Simulation summary

Within r2SCAN meta-GGA, tetragonal FeZn (P4/mmm) is found to have a largest atomic magnetic moment of 2.73 μ_B, a magnetic polarization J of 1.18 T, a magnitude of the spin polarisation P at the Fermi energy of 38 % and an energy of the lowest non-ferromagnetic order relative to the ferromagnetic state of 49 meV per magnetic atom. K2NaCoCl6 (C2/m) was studied in r²SCAN+rVV10, where its theoretical density equals 2.53 g/cc, its energy relative to competing phases equals 29 meV/atom and its cohesive energy per atom equals 3.30 eV atom⁻¹. rhombohedral KSi3O2N3 (R3) was studied in HSE06 hybrid DFT, where its theoretical E_g^dir equals 6.05 eV. Within HSE06 hybrid DFT, orthorhombic SnO (Pmn21) is found to have a theoretical E_g^dir of 2.77 eV. Experimentally, SnO (P4/nmm) has a smallest direct gap of 2.27 eV. Within r2SCAN meta-GGA, orthorhombic Fe3PdB2 (Fmm2) is found to have a ΔH_f of -0.11 eV atom⁻¹. Within DFT (PBE), cubic Li2Au3Zn2 (I213) is found to have a ΔH_f of -0.34 eV atom⁻¹. cubic Ti6GeSb (Pm-3) was studied in r2SCAN meta-GGA, where its ΔH_f equals -0.43 eV atom⁻¹. CuNiF5 (C2) was studied in r²SCAN+U, where its theoretical density equals 4.74 g/cc. Within DFT (PBE), cubic CeCoAs (F-43m) is found to have a volume per atom of 19.4 Å^3/atom. Within r2SCAN meta-GGA, tetragonal MnSn2 (I4/mcm) is found to have a volume per atom of 21.1 Å^3/atom. In the lab, it shows a volume of 20.13 Å³/atom (diffraction). Within HSE06 hybrid DFT, spinel Si3N4 is found to have a theoretical band gap E_g of 4.76 eV. Measurements on it find a band gap of 5.05 eV (γ, spinel). Within HSE06 hybrid DFT, Sr2NCl (R-3m) is found to have a theoretical E_g^dir of 2.88 eV. Co2U5O12 (P-1) was studied in r²SCAN+U, where its volume per atom equals 13.7 Å^3/atom. rhombohedral Sr2PbI6 (R-3m) was studied in HSE06 hybrid DFT, where its theoretical E_g^dir equals 3.20 eV. orthorhombic LiBC3 (Fmmm) was studied in r2SCAN meta-GGA, where its net magnetization equals 0.00 μB per atom. rhombohedral KPt3IrO8 (R-3m) was studied in r2SCAN meta-GGA, where its incompressibility equals 53 GPa. Within r2SCAN meta-GGA, TaRhSn (P-62m) is found to have a theoretical density of 12.93 g/cc, an energy relative to competing phases of 293 meV/atom, a cohesive energy per atom of 5.74 eV atom⁻¹ and a DOS(E_F) of 0.76 per eV per atom. Within HSEsol, chalcostibite-type CuSbSe2 is found to have a volume per atom of 23.1 Å^3/atom. Within r²SCAN+rVV10, spinel MnSc2Se4 is found to have a volume per atom of 24.2 Å^3/atom. monoclinic Mg2ZnN2 (P21/m) was studied in r²SCANh, where its volume per atom equals 11.2 Å^3/atom. trigonal KNbV2O8 (P-3m1) was studied in r²SCAN+rVV10, where its incompressibility equals 45 GPa. Cu2HgS2 (Amm2) was studied in r2SCAN meta-GGA, where its theoretical density equals 6.82 g/cc, its energy relative to competing phases equals 65 meV/atom and its cohesive energy per atom equals 3.01 eV atom⁻¹. orthorhombic Y2In3N5 (Cmc21) was studied in HSE06 hybrid DFT, where its theoretical band gap E_g equals 2.24 eV. Within r2SCAN meta-GGA, tetragonal SmCd2Ga2 (I4/mmm) (remark: 4f moments left out) is found to have a net magnetization of 0.00 μB per atom. Within r2SCAN meta-GGA, orthorhombic LaY2GaO6 (Cmc21) is found to have a B_0 of 137 GPa, a shear modulus μ of 56 GPa and an elastic modulus of 148 GPa. SrCaPb (P-62m) was studied in r2SCAN meta-GGA, where its theoretical density equals 5.17 g/cc, its energy relative to competing phases equals 31 meV/atom and its cohesive energy per atom equals 2.96 eV atom⁻¹. Within r2SCAN meta-GGA, Tl2TeCl4 (I4/mmm) is found to have a volume per atom of 32.4 Å^3/atom. Within DFT (PBE), BaSiOSe2 (P21) is found to have a theoretical density of 3.69 g/cc, an energy relative to competing phases of 71 meV/atom and a cohesive energy per atom of 4.76 eV atom⁻¹. CaMgMo2N4 (P-3m1) was studied in HSE06 hybrid DFT, where its theoretical E_g^dir equals 1.94 eV. low-temperature phase MnBi (transition: Curie) was studied in r²SCAN linear response, Monte Carlo, where its linear-response Curie temperature T_C equals 675 K. Experiment gives it a Curie temperature of 633 K (NiAs type, first-order transition). Within r2SCAN meta-GGA, GdPa4N5 (P4/nmm) is found to have a largest atomic magnetic moment of 6.91 μ_B, a magnetic polarization J of 0.00 T and an energy of the lowest non-ferromagnetic order relative to the ferromagnetic state of -9 meV per magnetic atom. Within r²SCAN+rVV10, hexagonal CaCuP (P63/mmc) is found to have an incompressibility of 83 GPa.